According to r²SCAN+rVV10, Nb<sub>6</sub>SnTe (Pm-3, #200) has a formation energy of -0.30 eV/atom.
At the r²SCAN+rVV10 level, cubic perovskite YRh<sub>3</sub>B shows a volume of 14.4 Å³/atom. Measurements on it find a volume of 14.44 Å³/atom (diffraction).
At the DFT-r2SCAN level, V<sub>2</sub>Os<sub>7</sub>C (P6<sub>3</sub>/mmc, #194) shows a formation energy of -0.18 eV/atom.
At the DFT-PBEsol level, TaO (Pm-3m, #221) shows a formation energy of -2.07 eV/atom.
At the r²SCAN+rVV10 level, PbAl<sub>6</sub>P<sub>6</sub>Te<sub>2</sub>S<sub>24</sub> (P1, #1) shows a net magnetic moment of 0.00 μB/atom.
At the r²SCAN+U level, rhombohedral BiFeO<sub>3</sub> shows a shear modulus of 45 GPa and a Young's modulus of 118 GPa.
At the r²SCAN+rVV10 level, Cu<sub>2</sub>HgSiTe<sub>4</sub> (Pmn2<sub>1</sub>, #31) shows a bulk modulus of 56 GPa.
According to r²SCAN's bands fitted to HSE06's (with spin-orbit coupling), BiSbTe<sub>3</sub> (P2<sub>1</sub>/m, #11) (temperature: 600, bands: hse06, carriers: holes, doping: 19) has a band gap of the bands used, in HSE06 with spin-orbit coupling of 0.14 eV.
At the r²SCAN+rVV10 level, Ge(SO<sub>4</sub>)<sub>2</sub> (C2/c, #15) shows a highest vibration at Γ, without the longitudinal shift of 1390 cm⁻¹, a strongest Raman line between 120 and 400 cm⁻¹ of 322 cm⁻¹, a scattering efficiency of the strongest Raman line between 120 and 400 cm⁻¹ of 100.5 10⁻⁹ per cm and steradian, a share of the strongest Raman line between 120 and 400 cm⁻¹ in the spectrum's area of 26 % and a scattering efficiency of all the Raman lines between 120 and 400 cm⁻¹, longitudinal ones aside of 156.8 10⁻⁹ per cm and steradian.
At the DFT-r2SCAN level, Ba3ScBi3 (C2/m) shows a formation energy of -1.08 eV/atom.
According to DFT-r2SCAN, MoRuP8 (P-31c) (no spin) has a density of 4.91 g/cm³, a cohesive energy of 4.28 eV/atom and a states at Fermi level of 0.134 per eV per atom.
According to r²SCAN+rVV10, Na2BaS4 (I4/mcm) has a formation energy of -1.26 eV/atom.
According to DFT (LDA), a (3 2 1)-oriented surface of Er<sub>3</sub>MgHg<sub>4</sub> (Im-3m, #229) has a surface energy of 1.21 J/m2.
At the DFT-r2SCAN level, CuAsS2 (Pnma) shows a density of 4.31 g/cm³, an energy above competing phases of 56 meV/atom and a cohesive energy of 3.39 eV/atom.
At the DFT-r2SCAN level, a (10-10)-oriented surface of KAu<sub>5</sub> (P6/mmm, #191) shows a surface energy of 0.76 J/m2.
According to r²SCAN+rVV10, vacancy-ordered double perovskite Cs<sub>2</sub>TiCl<sub>6</sub> has a shear modulus of 8 GPa and a Young's modulus of 21 GPa.